Calculated properties

When monoclinic Hf<sub>2</sub>ZrS<sub>6</sub> [C2/m, no. 12] (+1% biaxial strain in the (001) plane, other dimensions held) is calculated with DFT (LDA), the hole mass (harmonic mean over directions) is 0.648 m_e. When orthorhombic ordered Ge<sub>0.75</sub>Si<sub>0.25</sub>O<sub>2</sub> [Immm, no. 71] (-2.4% uniaxial strain along [100]) is calculated with DFT (LDA), the electron effective mass is 0.33 m_e. We ran DFT-r2SCAN on monoclinic Ga<sub>2</sub>HgSn [Cm, no. 8] and found that its density of states at the Fermi level is 0.408 states/eV per atom. When rhombohedral K<sub>4</sub>CdP<sub>2</sub> [R-3m, no. 166] (+1.6% uniaxial strain along [11-20]) is calculated with HSE06@PBE, the theoretical band gap is 1.43 eV. When monoclinic Hf<sub>2</sub>WPtSi<sub>4</sub> [Pm, no. 6] is calculated with PET-OMat-S (machine-learned potential), the shear modulus (Hill average) is 58.98 GPa and the Young's modulus (Hill average) is 157.5 GPa. We ran DFT-PBEsol on a nanosheet of SnSeTe and found that its density of states within about 0.2 eV of the Fermi level is 0.605 states/eV per atom. When IrO2 [P42/mnm] (+1% uniaxial strain along [001]) is calculated with DFT-PBEsol, the volume is 10.5 Å³/atom. In the lab, unstrained IrO2 (P42/mnm) shows a volume of 10.68 Å³/atom (diffraction). When monoclinic ordered Hf<sub>0.25</sub>Ti<sub>0.75</sub>Si [Pm, no. 6] (-4.5% uniaxial strain along [100]) is calculated with PET-OMat-S (machine-learned potential), the energy relative to the unstrained cell is 28.56 meV/atom and the uniaxial stress, positive in tension is -13.15 GPa. When hexagonal niobium monocarbide (NbC) [P-6m2, no. 187] (on the lattice of NbN) is calculated with DFT-PBE, the elastic constant C13 is 168.8 GPa, the elastic constant C33 is 790.5 GPa and the elastic constant C44 is 59.51 GPa. We ran DFT (LDA) on lacunar spinel V<sub>4</sub>GaS<sub>8</sub> [F-43m, no. 216] (-1.2% uniaxial strain along [001]) (remark: doubtful: the average over energy may be far from the value at the Fermi level itself, and can even change the other way) and found that its density of states within about 0.4 eV of the Fermi level is 0.525 states/eV per atom and its spin polarisation near the Fermi level is -9.81 %. When bunsenite (nickel(II) oxide) (-1.2% biaxial strain in the (001) plane) is calculated with PBE+U (remark: not the ground state; doubtful), the largest spin moment on one atom is 1.809 μB. Measurements on unstrained NiO (Fm-3m) find an ordered moment of 1.81 μB (for Ni, neutron diffraction). We ran HSE06@PBE on a nanosheet of Zn<sub>2</sub>NBr (+1% biaxial strain in its plane) (remark: doubtful) and found that its ionization potential is 5.33 eV. When ScTaGe4 [F222] (+1.6% uniaxial strain along [100], other dimensions held) is calculated with vdW-DF-cx, the theoretical band gap is 0.00 eV. We ran DFT (LDA) on a nanosheet of Bi1 Ge1 Sb1 Te4 (in-plane uniaxial ε = +4%, ⊥ shortest lattice translation, other dimensions kept constant) and found that its ionization potential is 5.28 eV. We ran DFT-r2SCAN on trigonal HfW<sub>2</sub>MoN<sub>4</sub> [P-3m1, no. 164] and found that its volume is 10.4 Å³/atom. We ran DFT-PBE on γ-silver sulfide iodide and found that its elastic Debye temperature is 141.9 K. When monoclinic Ta<sub>2</sub>WMoS<sub>8</sub> [Cm, no. 8] (+2.4% biaxial strain in the (001) plane, other dimensions held) is calculated with rev-vdW-DF2, the density of states within about 0.4 eV of the Fermi level is 0.389 states/eV per atom. When trigonal TiAsCl [P3m1, no. 156] is calculated with DFT (LDA) (remark: doubtful), the electron effective mass is 0.92 m_e. When cubic GeC<sub>7</sub> [P-43m, no. 215] is calculated with PET-MAD-S 1.6+D3(BJ) (machine-learned potential), the volume is 7.1 Å³/atom. When a nanosheet of Hf<sub>3</sub>Se<sub>5</sub>Te (-1.6% uniaxial strain along a shortest lattice vector) is calculated with HSE06@PBE, the theoretical smallest direct gap is 2.037 eV. When tetragonal hafnia (HfO<sub>2</sub>) [P4<sub>2</sub>/nmc, no. 137] is calculated with MACE-MPA-0 (machine-learned potential), the energy relative to the Pca21 structure is 22.08 meV/atom. We ran DFT-PBEsol on In3Al4P3As4 [R3m] (-1.6% biaxial strain in the (0001) plane) and found that its lattice constant a is 4.009 Å, its lattice constant c is 70.69 Å, its density is 4.279 g/cm³, its mean distance to the nearest neighbour is 2.466 Å, its shortest distance from In to its first shell of neighbours is 2.498 Å and its longest distance from In to its first shell of neighbours is 2.551 Å. We ran revTPSS on rhombohedral PbGeSTe [R3m, no. 160] and found that its formation energy is -0.29 eV/atom. When ZnSiO3 [C2/m] (+2% uniaxial strain along [010]) is calculated with DFT-PBE, the energy relative to the unstrained cell is 3.086 meV/atom and the uniaxial stress, positive in tension is 5.171 GPa.